Computed values

- Ni2BiNaO6 (P312, #149): r2SCAN+rVV10 E_f -1.15 eV atom⁻¹
- Hg3O2 (P-1): DFT (PBEsol) E_f -0.28 eV atom⁻¹
- Cs2RbInO3 (C2/m): r2SCAN+rVV10 E_f -1.59 eV atom⁻¹
- V2CeO7 (Cmc2_1, #36): r2SCAN meta-GGA E_f -2.77 eV atom⁻¹
- ErFe4P2 (P42/mnm), no spin: r2SCAN meta-GGA E_f -0.43 eV atom⁻¹
- K6Po2Te (I4/mmm, #139), non-spin-polarized: r2SCAN+rVV10 E_f -1.11 eV atom⁻¹
- Ba2TiS4 (Pnma): r2SCAN+rVV10 E_f -2.14 eV atom⁻¹
- Ta3WC3 (R3m): r2SCAN+rVV10 E_f -0.58 eV atom⁻¹
- ZnHg2SrO4 (I4/mcm, #140): r2SCAN meta-GGA E_f -1.38 eV atom⁻¹
- CoCs2F5 (Fmm2, #42): r2SCAN meta-GGA E_f -2.62 eV atom⁻¹
- Cu7O8 (Fm-3m, #225): r2SCAN meta-GGA E_f -0.65 eV atom⁻¹
- GdFeO3-type EuCsBr3: DFT (PBE) E_f -1.99 eV atom⁻¹
- RhMnTe (F-43m, #216): DFT (PBE) E_f -0.20 eV atom⁻¹
- AlZr3N (Cmcm, #63): rev-vdW-DF2 E_f -1.07 eV atom⁻¹
- MoLa2O6 (Fm-3m, #225): DFT (PBE) E_f -2.62 eV atom⁻¹
- BaLiSF (P4/nmm, #129): HSE06 hybrid DFT E_f -2.65 eV atom⁻¹
- Mn3Sr2P2S2 (P4/nmm, #129): r2SCAN+rVV10 E_f -1.27 eV atom⁻¹
- WAlCoO6 (P312, #149): r2SCAN meta-GGA E_f -2.27 eV atom⁻¹
- LiWS2 (P-1): r2SCAN meta-GGA E_f -0.97 eV atom⁻¹
- MnNaSe2 (I-42d, #122): DFT (PBE) E_f -0.63 eV atom⁻¹
- Ag2MnTe3 (Imm2): r2SCAN meta-GGA E_f -0.15 eV atom⁻¹
- Ti2LaKO6 (I-42m, #121): r2SCAN+rVV10 E_f -3.38 eV atom⁻¹
- TlLi2BO3 (C2/m, #12): r2SCAN meta-GGA E_f -2.03 eV atom⁻¹
- AgKF2 (I4_1/amd, #141): r2SCAN+rVV10 E_f -2.04 eV atom⁻¹
- Li3BiS4 (I-42m): HSE06 hybrid DFT E_f -0.81 eV atom⁻¹
- Zn18Ta5 (I4mm, #107): r2SCAN meta-GGA E_f -0.05 eV atom⁻¹
- In2MgSe4 (R-3m, #166): HSE06 hybrid DFT E_f -0.89 eV atom⁻¹
- InAgF4 (I-4m2, #119): r2SCAN+rVV10 E_f -2.21 eV atom⁻¹
- brannerite-type V2MgO6: r2SCAN+rVV10 E_f -2.70 eV atom⁻¹ [lab value: formation enthalpy = -2200 kJ/mol, or -2.534 eV/atom (298 K, Kubaschewski's thermochemical tables)]
- HoPt4 (I4/m): r2SCAN meta-GGA E_f -0.74 eV atom⁻¹
- Mn2SrP2 (P-3m1, #164): r2SCAN meta-GGA E_f -0.98 eV atom⁻¹
- Cs2ZnRuC6N6 (Fm-3m, #225): r2SCAN+rVV10 E_f -0.26 eV atom⁻¹